Calculated properties

* monticellite (CaMgSiO4) (Pnma): DFT-r2SCAN formation energy from the elements -3.22 eV per atom [expt.: formation enthalpy = -2253.1 kJ/mol, or -3.3359 eV/atom (monticellite, 298 K)]
* GdTa3H8 (Pm-3m): DFT-r2SCAN formation energy from the elements -0.21 eV per atom
* CeCo2B6 (Immm): DFT-PBE formation energy from the elements -0.51 eV per atom
* Li4CaSn4Te7 (lithium calcium tin telluride) (P21/m): r²SCAN+rVV10 formation energy from the elements -0.81 eV per atom
* Sr2ThMn2As4 (strontium thorium manganese arsenide) (R-3m): DFT-r2SCAN formation energy from the elements -1.23 eV per atom
* Ag2ZrCl6 (silver zirconium chloride) (P-31m): r²SCAN+rVV10 formation energy from the elements -1.50 eV per atom
* KCu2Hg4 (P4/mmm): r²SCAN+rVV10 formation energy from the elements 0.09 eV per atom
* Rb2SnP2 (rubidium tin phosphide) (Ibam): DFT-r2SCAN formation energy from the elements -0.48 eV per atom
* Cu2ZnI4 (copper zinc iodide) (I-42m): r²SCAN+rVV10 formation energy from the elements -0.39 eV per atom
* ThSiTe (P4/nmm): r²SCAN+rVV10 formation energy from the elements -0.99 eV per atom
* SbSeI (C2/m): r²SCAN+D4 formation energy from the elements -0.36 eV per atom [expt.: SbSeI (Pnma): formation enthalpy = -77.31 kJ/mol (powder, 298 K, electromotive force)]
* MoO3·H2O (P21): r²SCAN+D4 formation energy from the elements -1.64 eV per atom [expt.: MoO3(H2O)1 (hexagonal): formation enthalpy = -1072 kJ/mol (298 K)]
* Pb3HfSiS7 (P-1): r²SCAN+rVV10 formation energy from the elements -0.81 eV per atom
* (SCl2)(Br2) (P2/c): r²SCAN+rVV10 formation energy from the elements -0.16 eV per atom
* HfSb2 (hafnium antimonide) (I4/mcm): DFT-r2SCAN formation energy from the elements -0.46 eV per atom
* LiMgOsH6 (lithium magnesium osmium hydride) (P-4m2): DFT-r2SCAN formation energy from the elements -0.19 eV per atom
* half-Heusler HfIrAs (F-43m): DFT-r2SCAN formation energy from the elements -1.00 eV per atom
* LiNbTeO6 (P312): vdW-DF-cx formation energy from the elements -1.84 eV per atom
* YRu4P12 (yttrium ruthenium phosphide) (Im-3): DFT-r2SCAN formation energy from the elements -0.72 eV per atom
* Pb3SF4 (P2/m): DFT-PBEsol formation energy from the elements -1.82 eV per atom
* ZrCu2P2 (zirconium copper phosphide) (P-3m1): DFT-r2SCAN formation energy from the elements -0.78 eV per atom
* Rb2ScInO4 (rubidium scandium indium oxide) (P2/m): DFT-r2SCAN formation energy from the elements -2.31 eV per atom
* wurtz-kesterite Li2ZnGeSe4: r²SCAN+rVV10 formation energy from the elements -0.89 eV per atom
* Tl2Zn3SeS4 (R3m): r²SCAN+rVV10 formation energy from the elements -0.68 eV per atom